[PBEsol+DMFT] CuInNi2 in I-4m2: largest persistent d-electron local moment in the paramagnet = 0.131 μB, largest unscreened (instantaneous) d-shell local moment = 0.974 μB
[SevenNet-0 (machine-learned potential)] Al5CaNiPd in Imm2: shear modulus (VRH average) = 25.64 GPa, E_VRH = 69.82 GPa, Poisson's ratio from the Hill-averaged bulk and shear moduli = 0.362, polycrystalline longitudinal sound velocity = 5.451 km s⁻¹, transverse wave speed cT in a polycrystalline solid = 2.538 km s⁻¹, Debye temperature (elastic) = 326.3 K
[BEEF-vdW] ordered In0.6Al0.4As in C2/m, neutral V_Al center, 30-atom simulation cell, with respect to the elemental phases (remark: doubtful: it includes the strain energy of another functional's geometry): energy of formation = 1.6 eV
[LDA (VWN)] Pt3Yb in Pm-3m: electronic density of states near the Fermi level (within about 0.4 eV) = 4.165 states/eV per atom
[r2SCAN meta-GGA] Sr3ReO6 in I4/m: volume = 15 Å^3/atom
[GGA-PBEsol] Al5Co4Ni in P4/mmm, (110)-oriented surface, 8.0 Å slab: γ_surf = 2.3 J/m^2
[r2SCAN+SOC] BeSe3Te2Zn4 in Imm2: electron effective mass m* = 0.14 m_0
[DFT-LDA] CuMnBiSe3 in P21/m, (100) surface, 15.1 Å film (remark: not the ground state): largest atomic spin magnetic moment = 4.061 μB
[PBEsol+D3] Ga2GeMgN4 in I-42m, (100)-oriented surface, 11.4 Å slab (remark: doubtful: it includes the strain energy of another functional's geometry): γ_surf = 3.5 J/m^2
[DFT-LDA] CCoLa in P21/c, (001)-oriented surface, 11.1 Å slab: E_vac − EF = 3.0 eV
[r2SCAN meta-GGA] HfN4Sc5 in C2/m, (100)-oriented surface, 6.7 Å slab: mean nearest-neighbor separation = 2.207 angstrom, film thickness measured between the outermost atomic centers = 4.498 angstrom, min. internuclear distance = 2.189 angstrom
[r2SCAN meta-GGA] AsBiSc2Zr2 in I4mm, neutral Zr_Bi center, 30-atom simulation cell, with respect to the elemental phases: energy of formation = 3.4 eV
[optB88-vdW] AgSe2Y in P-3m1, (11-20)-oriented surface, 4.0 Å slab: electron affinity (EA) = 4.0 eV
[MACE-MPA-0 (machine-learned potential)] ordered Ta0.75Nb0.25Ru in I4/mmm: volume = 16 Å^3/atom
[r2SCAN meta-GGA] CoNi2Si3V3 in P3m1, neutral Si_Ni center (next to 1 Si and 7 V), cell size N_atoms = 36: average nearest-neighbor outward relaxation at the defect site = 0.062 angstrom, largest displacement of a host atom = 0.260 angstrom
[SCAN+rVV10] In2SnGeTe4 in P2/m, Si substituting for Ge, 1 in 4: electronic density of states near the Fermi level (within about 0.4 eV) = 0.401 states/eV per atom
[GGA-PBEsol] Fe7Ni2, (0001)-cut slab, thickness ≈ 7 Å, indexed as {111} in the underlying cubic cell, Co substituted for the outermost Fe: magnetic moment = 2.0 μB per atom
[HSE06+D3(BJ)] Sb4Te2Se in C2/m, neutral Sb vacancy (site 4 of 4), 42-atom cell: theoretical E_LUMO − E_HOMO = 0.000 eV
[GGA-PBEsol] ZrAuIn in P63mc, (11-20) surface, 6.9 Å film: electronic density of states near the Fermi level (within about 0.2 eV) = 0.938 states/eV per atom
[HSE03] NbS3SeSn in Pm: electronic density of states near the Fermi level (within about 0.4 eV) = 0.321 states/eV per atom
[DD-r2SCANH] Ag4Ba2Ca2F4S3Te in I4mm: theoretical VBM–CBM gap = 2.5 eV
[GGA-PBEsol] L12 Pt3Sn in Pm-3m, Ge substituting for Sn, 1 in 8: substitutional energy = 0.7 eV
[r2SCAN meta-GGA] potassium ferrite in I-42d, Co_Fe center, on 1 of 8 sublattice sites (remark: doubtful): theoretical widest gap in the density of states around EF = 0.985 eV
[GGA-PBEsol] Chevrel-phase Mo3Se4, Te_Se center (3-fold site), doped with 3.12% tellurium: theoretical E_LUMO − E_HOMO = 0.000 eV
[r2SCAN meta-GGA] Ga3PtSr in I4mm, Ag_Pt center, on 1 of 5 sublattice sites: substitutional energy = 1.7 eV
[r2SCAN+D3(BJ)] MgRhCu2 in P4/mmm, neutral H interstitial, 32-atom cell, from the pure elements: energy of formation = -0.4 eV
[DD-r2SCANH] wolframite-type scandium tantalate, Te_Sc center, on 1 of 8 sublattice sites: theoretical E_LUMO − E_HOMO = 2.625 eV, net spin magnetization integrated over the cell = 1 μB, largest atomic spin magnetic moment = 0.269 μB
[r2SCAN meta-GGA] Ga2LaPdSi in C2, Ni_Si center, on 1 of 5 sublattice sites: unit cell dimension a = 6.007 angstrom, unit-cell parameter b = 10.44 angstrom, lattice constant c = 4.240 angstrom, average nearest-neighbor distance at the 5-coordinate dopant site = 2.511 angstrom, per-atom volume change ΔV/V0 = 0.089 %
[GGA-PBEsol] GeMnTa in P-62m: ΔEf = -0.3 eV atom⁻¹
[rVV10] Nb2S8VW in Pmm2, neutral Vac_S center (site 3 of 4), cell size N_atoms = 24: average nearest-neighbor outward relaxation at the defect site = 0.115 angstrom, largest displacement of a host atom = 0.457 angstrom
[r2SCAN+rVV10] HfPt2Se8Sn in P-1, Ga_Sn center, on 1 of 4 sublattice sites: electronic density of states near the Fermi level (within about 0.4 eV) = 0.192 states/eV per atom
[r2SCAN meta-GGA] lanthanum oxide in R-3c: volume = 18 Å^3/atom [expt.: La2O3 (Ia-3): volume 18.62 Å³/atom (diffraction)]